nisbite (nickel diantimonide), +1.2% biaxial strain in the (001) plane
functional: MACE-MPA-0 (machine-learned potential)
cell volume per atom: 21.8 A^3/atom
experimental value: unstrained NiSb2 (Pnnm): volume = 20.95 Å³/atom (diffraction)